Calculated properties

HSEsol gives LiO8 in F222 a calculated band-gap energy of 0.00 eV.
DFT-HSE06 gives CaPd2Pt2Ag in Imm2 a calculated band-gap energy of 0.00 eV.
DFT-HSE06 predicts that Al1 B2 N3 in P3m1 (+1% uniaxial deformation along [11-20]) has a calculated band-gap energy of 4.37 eV.
HSE06+D3(BJ) predicts that S2 Se4 Sn1 Zr2 in P3m1 (lattice fixed to that of Zr2TiS2Se4) has a calculated band-gap energy of 0.37 eV.
DFT-r2SCAN gives As1 Li6 P1 in P-6m2 a calculated band-gap energy of 1.01 eV.
SG4 predicts that Cl6 Li2 Rb1 Y1 in R-3 (under 4 GPa) has a calculated band-gap energy of 5.11 eV.
LDA (VWN) predicts that Ag3Au3Zn4 in C2/m has a calculated band-gap energy of 0.00 eV.
DFT-HSE06 gives SnS in Cmc21 a calculated band-gap energy of 1.39 eV. Measurements on SnS (Pnma) find a band gap of 1.01 eV (powder, diffuse reflectance spectroscopy).